DFT results

Within PBEsol, Cu2ZrSe3 [C2/m, No. 12] is found to have a V/N of 20.3 Å3/atom.
Within r2SCAN, Ti2MoZn3 [P4/mmm] is found to have a V/N of 14.8 Å3/atom.
Bi3SbS4Br4 [P1, No. 1] ((100) plane strained biaxially by -1.2%) was studied in rVV10, where its V/N equals 28.2 Å3/atom.
Within WC, PbCdS2 [R-3m, No. 166] is found to have a V/N of 22.9 Å3/atom.
barium orthoplumbate [Pbam, No. 55] was studied in r²SCAN+rVV10, where its V/N equals 17.6 Å3/atom. Experimentally, Ba2PbO4 (I4/mmm) has a volume of 17.44 Å³/atom (diffraction).
lanthanum orthoniobate [Cmc21, No. 36] was studied in LDA, where its V/N equals 13.3 Å3/atom. Measurements on LaNbO4 (C2/c) find a volume of 13.95 Å³/atom (diffraction).
Within PET-OMat-S (machine-learned potential), Al3Ga2NPAs3 [Cm, No. 8] is found to have a V/N of 20.1 Å3/atom.
Hf2ZrN [Immm] was studied in r²SCAN+SOC, where its V/N equals 17.6 Å3/atom.
Within PET-OMAD-S (machine-learned potential), AgPtCu4 [F-43m] is found to have a V/N of 12.7 Å3/atom.
Y2NiAuC [P4/mmm, No. 123] was studied in r2SCAN, where its V/N equals 18.2 Å3/atom.
TiMo2 [Cmme, No. 67] was studied in LDA, where its V/N equals 15.3 Å3/atom.
Within PBEsol, Rb3CuI2 [Immm] (+1.5% biaxial strain in the (001) plane) is found to have a V/N of 47.5 Å3/atom.